DFT results

## iron [Fm-3m]
r2SCAN+rVV10 results
remark: doubtful
density of states within about 0.2 eV of the Fermi level: 1.577 states/eV per atom
mean Fermi velocity: 3.821 10⁵ m/s
shear modulus (Hill average): 188.5 GPa
Young's modulus (Hill average): 473.2 GPa
elastic constant C11: 464.0 GPa
elastic constant C12: 251.2 GPa
lab value: Fe (Im-3m): Young's modulus = 205 GPa (polycrystal, mean of compiled measurements); Fe (bcc, Im-3m): shear modulus = 81.6 GPa